formula  symmetry  system  functional  remark  result  experimental value
Al12Sr7RaO24Se2  #160  -  r²SCAN  -  formation enthalpy -3.23 eV atom⁻¹  -
PbUO4  Pbcm  -  an optimally tuned hybrid with spin-orbit coupling  -  calculated E_gap 2.84 eV  -
GaNaP  #12  -  r2SCAN+rVV10  -  rigidity modulus 21 GPa; Young's modulus of elasticity 55 GPa  -
wurtzite silicon carbide  -  start: r²SCAN, carriers: holes  G0W0@r2SCAN  -  single-shot GW effective mass of holes in the lightest direction 1.10 m_e; hole mass mh at the G_0W_0 level (max. over directions) 1.34 m_e; assured G0W0 hole DOS effective mass 1.66 m_e; hole Fermi-surface complexity factor from one-shot GW 1.7; assured hole Fermi-surface complexity factor Nv*K* at the G₀W₀ level 1.7  -
Cu9Al27As17PSe18  Pmm2  -  r2SCANh  -  magnetization M 0.00 μ_B/atom  -
BeCdS2  #33  -  HSE06  -  calculated lowest direct bandgap 3.60 eV  -
Ga3Co  #136  -  r²SCAN  -  rigidity modulus 71 GPa; Young's modulus of elasticity 176 GPa  -
Tl2KBSe3  #11  -  r2SCAN+rVV10  -  mass per unit volume 6.01 g/cm³; energy relative to the most stable decomposition products 5 meV/atom; crystal binding energy relative to isolated atoms 3.47 eV atom⁻¹  -
ordered ScTe0.25Se0.75  #47  -  r²SCAN  -  rigidity modulus 41 GPa; Young's modulus of elasticity 105 GPa  -
UAu4  I4/m  (110) surface  r²SCAN  on (110), O next to U, H to Au and U  dissociation barrier of adsorbed H2O (r2SCAN) 0.78 eV; r2SCAN E_act for surface dissociation of H2O (gas-phase initial state) 0.12 eV; r2SCAN dissociative adsorption energy of H2O (adjacent fragments) -0.74 eV; r²SCAN transition state energy for dissociative chemisorption of H2O 0.124 eV  -
AgCdGaTe3  Cm  -  a fit to the RPA's screening (on r2SCAN's bands)  -  range-separation parameter of the model dielectric function 1.14 Å⁻¹  -
Ga2ZnCaGe  #119  -  r2SCAN+rVV10  -  magnetization M 0.00 μ_B/atom  -
Zn2HgMgSe4  #121  -  HSE06  -  calculated lowest direct bandgap 1.98 eV; calculated E_gap with SO coupling 1.85 eV  -
CdNi  #227  -  r²SCAN  -  K0 106 GPa  -
monoclinic aluminum niobate  #12  -  r²SCAN  -  ⟨ħω_LO⟩ 93 meV  -
Sr3Sb4  #43  -  r2SCAN+rVV10  -  V/N 34.6 Å^3/atom  -
SnIrEr  #189  -  r²SCAN  -  formation enthalpy -0.94 eV atom⁻¹  -
Ba4SnS5  I4  -  r2SCAN+rVV10  -  mass per unit volume 4.39 g/cm³; energy relative to the most stable decomposition products 41 meV/atom; crystal binding energy relative to isolated atoms 4.82 eV atom⁻¹  -
ZrCu4Te4  #121  -  HSE06  -  calculated E_gap 1.94 eV  -
Sc3BiS6  #11  (101) face  r2SCAN+rVV10  -  surface energy per unit area 0.62 J/m^2  -
InBiTe2  #166  pair: Bi In  a learned potential, in random cells that it relaxed and DFT didn't  -  ordering energy ΔE_ord from a machine-learned interatomic potential, in cells optimised with that potential and not with DFT 7 meV/atom  -
GaCd2AgSe2S2  #8  -  r2SCAN+rVV10  -  mass per unit volume 5.26 g/cm³; energy relative to the most stable decomposition products 84 meV/atom; crystal binding energy relative to isolated atoms 3.14 eV atom⁻¹  -
BaSrInSbO6  F-43m  (110) surface  r²SCAN  -  surface energy per unit area 1.52 J/m^2  -
CaCrO3  Pnma  -  r2SCAN+U+rVV10, without spin-orbit coupling, at 300 K  -  electron effective mass for density of states calculations 10.07 m_e; m*_DOS,h 11.36 m_e  -
FeV2B2  #127  (201) face  r²SCAN  -  r2SCAN E_ads(H2O, molecular) -0.89 eV  -
PdNi5  #65  -  r²SCAN  -  mean formation energy of a set of vacancies 1.18 eV  -
Bi4AgTe7  #164  -  r2SCAN+rVV10  -  formation enthalpy -0.21 eV atom⁻¹  -
Ta3C2  #71  -  r²SCAN  -  K0 269 GPa  -
BeHg3S4  #121  -  HSE06  -  calculated lowest direct bandgap 1.41 eV; calculated E_gap with SO coupling 1.41 eV  -
Ba2GeS4  #62  -  r²SCAN  -  magnetization M 0.00 μ_B/atom  -
Bi2OTe2  P4/nmm  -  r2SCAN+rVV10  -  exfoliation energy 27.4 meV Å⁻²; single-layer E_vac − E_VBM (E_vac − EF for a metal) 5.126 eV; areal magnetization of an isolated monolayer 0 μB per nm²; calculated minimum vertical gap of the isolated monolayer minus its band gap 0.47 eV; calculated bandgap difference ΔEg (isolated layer minus bulk crystal) 0.02 eV  -
β-tin  -  spin-unpolarized  r2SCAN+rVV10  -  V/N 27.1 Å^3/atom  Sn (I41/amd): volume = 27.05 Å³/atom (diffraction)